Computed values

Calculations on La₂SnTe in R3̄m with LDA (remark: doubtful: it includes the strain energy of another functional's geometry) yield a formation enthalpy of -1.19 eV atom⁻¹.

With r2SCAN, we obtain for LaAgCu₄ in F4̄3m a resistivity ρ at 300 K of 27.6 micro-ohm cm.

With EAM (force field), we obtain for Ti₂AgCuAl₂ in P6̄m2 (remark: doubtful: it relaxed to a cell whose proportions differ from the given one's by over 8%) a bulk modulus B of 87 GPa.

Calculations on Au₄SnSb in P4/mmm with rev-vdW-DF2 yield a mean density of states in a window of roughly ±0.2 eV centred on EF of 0.334 states/eV per atom.

Calculations on Mg₅ZnO₆ in R32 (biaxially strained by -0.5% in the (0001) plane) with PET-OMat-S (machine-learned potential) yield a volume per atom of 11.4 Å3/atom.

With r2SCAN, we obtain for NbAl4 in R-3m a product of resistivity and electron mean free path along the c direction of 12.48 10⁻¹⁶ Ω m².

Calculations on niobium arsenide in I4₁md with r2SCAN yield a bulk modulus B of 172 GPa. As measured, it has a bulk modulus of 180 GPa (tetragonal, high-pressure XRD).

With PET-MAD-S 1.6 (machine-learned potential), we obtain for ordered InP₀.₂As₀.₄Sb₀.₄ in Imm2 a Debye temperature (elastic) of 220.2 K.

With SevenNet-0 (machine-learned potential), we obtain for Ca₃ZnAl₃Sn₂ in P6̄2m (remark: without LO-TO splitting) a highest Γ-point phonon frequency of 258 cm-1.

With r2SCAN, we obtain for Nb₄V₂Cu₃Au in Amm2 a volumetric mass density of 9.422 g/cm3, a mean nearest-neighbour distance of 2.665 Å, a unit-cell parameter a of 4.544 Å, a b-axis lattice constant of 4.547 Å, a c of 14.69 Å and an average nearest-neighbor distance around Au (CN = 14) of 2.883 Å.

With r²SCAN+D3(BJ), we obtain for orthorhombic silicon disulfide in Ibam a volume per atom of 24.3 Å3/atom. Experiment gives SiS2 (Ibam) a volume of 24.96 Å³/atom (diffraction).

Calculations on RbGaPH in P3m1 with PBEsol yield a bulk modulus B of 39 GPa.

With r2SCAN, we obtain for Cs4AgI3 in Cmmm (at 4 GPa) a unit-cell parameter a of 11.56 Å, a b-axis lattice constant of 14.22 Å, a c of 4.271 Å, a volumetric mass density of 4.822 g/cm3, a mean nearest-neighbour distance of 3.530 Å and a minimum distance from Ag to its nearest neighbors of 3.474 Å.

Calculations on Ba₂MgF₆ in I4/mmm (biaxially strained by -0.75% in the (001) plane) with HSE06 yield a computed smallest valence-to-conduction band gap at the same k-point of 8.952 eV.

With PBEsol, we obtain for silver aluminum telluride in P4̄m2 a bulk modulus B of 50 GPa.

With r²SCAN-L, we obtain for KAgPtF₆ in P312 (with the lattice vectors of RbAgPtF₆) a computed E_gap of 2.14 eV.

With PBEsol, we obtain for rubidium aluminate in I4̄2d a formation enthalpy of -2.57 eV atom⁻¹.

Calculations on Cs₄GaBr₅ in I4 with LAK (remark: doubtful) yield an electron effective mass m* of 0.88 m_e.

Calculations on VIr2Zn in P4/mmm (-2% biaxial strain in the (001) plane) with r2SCAN yield a computed E_gap of 0.00 eV.

Calculations on RhPd₂Sn in P4/mmm (with the lattice vectors of RhNi₂Sn) with HSE06 (remark: without LO-TO splitting) yield a highest Γ-point phonon frequency of 291 cm-1.

With HISS, we obtain for ordered Cu₂Al₀.₅Ga₀.₅S₃ in Cm (biaxially strained by +1.2% in the (001) plane) a mean density of states in a window of roughly ±0.4 eV centred on EF of 0.331 states/eV per atom, a strain energy of 2.000 meV atom⁻¹ and a mean biaxial stress (tension positive) of 1.574 GPa.

With r²SCAN+D3(BJ)+SOC, we obtain for Ag2CdSiS4 in Pmn21 (-2.4% biaxial strain in the (010) plane) a volume per atom of 21.4 Å3/atom.

Calculations on SnSiO4 in Cmmm (-1% uniaxial strain along [001]) with PBEsol yield a volume per atom of 9.9 Å3/atom.

Calculations on CN in Pnnm (uniaxial strain ε = +0.5% along [010]) with r2SCAN yield a volume per atom of 6.2 Å3/atom.

With LDA, we obtain for barium platinate in Cmcm (with the lattice vectors of SrPtO₃) a computed smallest valence-to-conduction band gap at the same k-point of 0.670 eV.

Calculations on D022 NbAl3 in I4/mmm with HISS yield a computed E_gap of 0.00 eV. Experimentally, NbAl3 (phase not stated) has a band gap of 0 eV (metallic, no gap).

With r2SCAN, we obtain for TaSn in P2₁3 a mean density of states in a window of roughly ±0.2 eV centred on EF of 0.334 states/eV per atom.

With HSE06, we obtain for cadmium orthosilicate in I4̄2m a computed smallest valence-to-conduction band gap at the same k-point of 4.063 eV.

With r2SCAN, we obtain for Ba3In2As3P in C2 (at 1 GPa) a computed smallest valence-to-conduction band gap at the same k-point of 1.298 eV.

Calculations on ordered Ga₀.₅Al₀.₅As₀.₅Sb₀.₅ in R3m (biaxially strained by -1% in the (0001) plane) with PBEsol yield a strain energy of 2.319 meV atom⁻¹ and a mean biaxial stress (tension positive) of -1.292 GPa.

With PBEsol, we obtain for CuPt2Si in C2/m a volume per atom of 13.5 Å3/atom.

Calculations on MoPd₂ in I4/mmm (with the lattice vectors of TaPd₂) with optB86b-vdW yield a mean density of states in a window of roughly ±0.2 eV centred on EF of 0.985 states/eV per atom and an average band velocity magnitude at EF of 1.922 10⁵ m/s.